Calculated properties

Q: What does PET-OMat-S (machine-learned potential) give for ZnNiLa2C (P4/mmm)?
A: The volume is 21.2 Å^3/atom.

Q: What does PET-OMat-S (machine-learned potential) give for Ba2Ir (P63mc)?
A: The volume is 43.8 Å^3/atom.

Task: estimate the PBEsol result for ordered Si0.5Sn0.5 (Pnnm).
Answer: volume 26.7 Å^3/atom

Task: estimate the HSE06 result for beta-AgMgSb (P4/nmm) (biaxially strained by +1.5% in the (100) plane).
Answer: volume 22.7 Å^3/atom
In experiments on unstrained AgMgSb (I-4c2), the volume is 22.27 Å³/atom (diffraction).